First-principles data

Formula & Space group & System & Method & Theoretical Eg (direct) [eV] & expt. \\
\hline
rock-salt lithium iodide & - & at 2 GPa & DFT (LDA) & 4.376 & LiI (NaCl structure, Fm-3m) at ambient pressure: band gap = 6.1 eV \\
ZrTi3O8 & P-4m2 & +1.2% biaxial strain in the (001) plane & PW91 & 2.151 & - \\
hexagonal zinc sulfide & - & -3.6% uniaxial strain along [11-20], other dimensions held & DFT-PBEsol & 2.152 & unstrained ZnS (2H, P63mc): band gap = 3.91 eV (2 K, gap at Gamma) \\
ordered Ga0.5Sc0.5N & P3m1 & - & GW (G₀W₀@PBE) & 3.113 & - \\
MoSTe & P-3m1 & -1.5% biaxial strain in the (0001) plane & hybrid DFT (HSE06) & 1.797 & - \\
sulfur & P3_221 & +1.5% uniaxial strain along [1-100] & r²SCAN+D3(BJ) & 2.333 & - \\
NaYGe2O6 & P4/mmm & at 4 GPa & HSE06@PBE & 3.885 & - \\
NaLaZr2O6 & P4/mmm & - & r²SCAN0 & 6.074 & - \\
alpha-quartz germanium dioxide & - & +1.5% uniaxial strain along [1-100] & DFT-PBEsol & 3.393 & unstrained GeO2 (hexagonal, quartz type, P3121): band gap = 6.6 eV \\
BN & F-43m & - & hybrid DFT (HSE06) & 10.58 & BN (hexagonal (h-BN), P63/mmc): smallest direct gap = 6.45 eV (film, doped, 300 K, photocurrent excitation spectroscopy) \\
InAl4P2As3 & R3m & -1% uniaxial strain along [0001] & DFT-PBEsol & 1.183 & - \\
silica & P6_322 & - & HSE06@PBE & 7.378 & SiO2 (P42/mnm): optical gap = 8.75 eV (single crystal, 290 K, optical absorption threshold) \\
In2GaP3 & P3m1 & - & DFT (r2SCAN) & 0.940 & - \\
Sn3In2O6 & I4/mmm & - & DFT-PBE & 0.318 & - \\
ZnSnO2 & Pm & - & HSE06@PBE & 2.063 & - \\
Sn6S5Se & P-3m1 & - & HSE06@PBE & 0.197 & - \\
Sc3InAl2N6 & P4mm & +0.8% biaxial strain in the (001) plane & PBE0 & 2.252 & - \\
Sb2Se2Te & R-3m & - & HSE06@PBE & 0.447 & - \\
In3Al3P5As & P3m1 & - & hybrid DFT (HSE06) & 1.620 & - \\
HfSn3O8 & Cmmm & at 1.5 GPa & hybrid DFT (HSE06) & 2.553 & - \\
ordered Ge0.3Si0.7 & Imm2 & - & HSE06@PBE & 1.461 & - \\
stannite Cu2HgGeS4 & I-42m & +1.5% biaxial strain in the (001) plane & HSE03 & 0.766 & unstrained Cu2HgGeS4 (high-temperature orthorhombic, Pmn21): band gap = 1.6 eV \\
ordered LiCl0.5Br0.5 & P3m1 & -1% biaxial strain in the (0001) plane & RPBE & 5.473 & - \\
Li2ZnCdP2 & P-4m2 & +2% uniaxial strain along [100], other dimensions held & HSE06@PBE & 1.604 & - \\